Calculated properties

Task: estimate the HSE06 result for ZrMoS$_4$ [Pmmn] (remark: doubtful).
Answer: theoretical smallest valence-to-conduction band gap at the same k-point 0.432 eV

Task: estimate the HSE06 result for LaSc$_2$LuO$_6$ [P3m1] (on the lattice of LaY2LuO6).
Answer: theoretical smallest valence-to-conduction band gap at the same k-point 4.890 eV

Q: What does PBEsol give for Be$_2$Zn$_3$Se$_4$Te [R3m] (-3% biaxial strain in the (11-20) plane)?
A: The theoretical smallest valence-to-conduction band gap at the same k-point is 1.547 eV.

Q: What does GW (G0W0 from r2SCAN) give for Cs$_2$ZnO$_2$ [Ibam]?
A: The theoretical smallest valence-to-conduction band gap at the same k-point is 3.615 eV.

Q: What does WC give for BaZnSi$_2$N$_4$ [I$\bar{4}$]?
A: The theoretical smallest valence-to-conduction band gap at the same k-point is 0.768 eV.

Task: estimate the DD-RSH-CAM result for Cd$_2$Zn$_3$S$_2$Te$_3$ [R3m] (+0.8% biaxial strain in the (0001) plane).
Answer: theoretical smallest valence-to-conduction band gap at the same k-point 1.264 eV

Experimentally, BN (hexagonal layered, P63/mmc) has a smallest direct gap of 6.36 eV (film, 300 K, photocurrent excitation spectroscopy).
Task: estimate the revM11 result for w-BN [P63mc] (+1% biaxial strain in the (11-20) plane, other dimensions held).
Answer: theoretical smallest valence-to-conduction band gap at the same k-point 15.37 eV

Q: What does HSE06 give for Li3Tl2Br5 [C2/m] (+1% biaxial strain in the (001) plane)?
A: The theoretical smallest valence-to-conduction band gap at the same k-point is 4.304 eV.

Task: estimate the SOGGA11-X result for CdHg$_2$Te$_3$ [Cmc2$_1$].
Answer: theoretical smallest valence-to-conduction band gap at the same k-point 1.973 eV

Q: What does HSE06 give for LiTaRuPb [F$\bar{4}$3m]?
A: The theoretical smallest valence-to-conduction band gap at the same k-point is 1.930 eV.

Task: estimate the DD-r2SCANH result for RbHS [Cmcm] (at 3 GPa, started as Ama2).
Answer: theoretical smallest valence-to-conduction band gap at the same k-point 5.997 eV

Task: estimate the B1WC result for In$_2$GaAl$_2$As$_5$ [R3m] (at 1 GPa).
Answer: theoretical smallest valence-to-conduction band gap at the same k-point 1.052 eV

Q: What does RS-DDH give for ZnAl$_2$SeTe$_3$ [P1] (-1.5% uniaxial strain along [001])?
A: The theoretical smallest valence-to-conduction band gap at the same k-point is 2.566 eV.

Q: What does PBEsol give for SrPtO$_3$ [Imma] (+2% biaxial strain in the (100) plane)?
A: The theoretical smallest valence-to-conduction band gap at the same k-point is 0.291 eV.

Q: What does HSE06+D3 give for CuCN (cuprous cyanide) [P6mm]?
A: The theoretical smallest valence-to-conduction band gap at the same k-point is 3.454 eV.

Q: What does B3PW91 give for GaAl2As3 [C222]?
A: The theoretical smallest valence-to-conduction band gap at the same k-point is 2.412 eV.

As measured, SnO2 (P42/mnm) has a band gap of 3.8 eV (rutile, powder, UV-vis-NIR diffuse reflectance).
Q: What does LC-ωPBE give for rutile stannic oxide?
A: The theoretical smallest valence-to-conduction band gap at the same k-point is 8.433 eV.

Experiment gives BiTaO4 (P-1) a band gap of 3.06 eV (powder, UV-vis diffuse reflectance).
Task: estimate the HISS+SOC result for BiTaO$_4$ (bismuth orthotantalate) [I4$_1$/a].
Answer: theoretical smallest valence-to-conduction band gap at the same k-point 4.660 eV

Task: estimate the evGW0@r2SCAN result for KGeSb [P3m1].
Answer: theoretical smallest valence-to-conduction band gap at the same k-point 0.709 eV

Task: estimate the PBEsol result for NaLuAs$_2$O$_6$ [R3].
Answer: theoretical smallest valence-to-conduction band gap at the same k-point 1.560 eV

Task: estimate the HSE06 result for CdZn$_3$Se$_3$Te [Pmm2].
Answer: theoretical smallest valence-to-conduction band gap at the same k-point 1.736 eV

Q: What does HSE06 give for Ga$_2$Al$_2$PSb$_3$ [P3m1] (on the lattice of Ga2Al2PAs3)?
A: The theoretical smallest valence-to-conduction band gap at the same k-point is 0.727 eV.

Q: What does optB88-vdW give for CO2 [R-3c] (at 3 GPa)?
A: The theoretical smallest valence-to-conduction band gap at the same k-point is 6.848 eV.

Task: estimate the TASK result for HgZnCdSe$_3$ [Cc].
Answer: theoretical smallest valence-to-conduction band gap at the same k-point 1.324 eV

Task: estimate the GW (G0W0 from HSE06) result for Y$_2$WN$_4$ [Fddd] (on the lattice of La2WN4).
Answer: theoretical smallest valence-to-conduction band gap at the same k-point 2.409 eV

Task: estimate the B3LYP result for SeOF$_2$ (selenium oxydifluoride) [P1] (at 2 GPa).
Answer: theoretical smallest valence-to-conduction band gap at the same k-point 5.652 eV

Q: What does HSE06 give for ZrPtGe [F$\bar{4}$3m] (-1.5% biaxial strain in the (001) plane)?
A: The theoretical smallest valence-to-conduction band gap at the same k-point is 2.418 eV.

Task: estimate the HSE06 result for Mg$_2$AlNbO$_6$ [Fm$\bar{3}$m].
Answer: theoretical smallest valence-to-conduction band gap at the same k-point 3.194 eV

Task: estimate the WC result for CsCdAs [P4/nmm] (remark: doubtful: the gap is so narrow that the bands may be crossed or inverted).
Answer: theoretical smallest valence-to-conduction band gap at the same k-point 0.184 eV

Q: What does M05-2X give for CsRbK2ZnAs2 [R3m]?
A: The theoretical smallest valence-to-conduction band gap at the same k-point is 3.144 eV.

Q: What does MS-B86bl give for TiSi$_3$C$_4$ [P3m1]?
A: The theoretical smallest valence-to-conduction band gap at the same k-point is 1.531 eV.

Q: What does ωB97X give for ordered Ge$_{0.25}$Si$_{0.75}$ [Pmn2$_1$]?
A: The theoretical smallest valence-to-conduction band gap at the same k-point is 5.402 eV.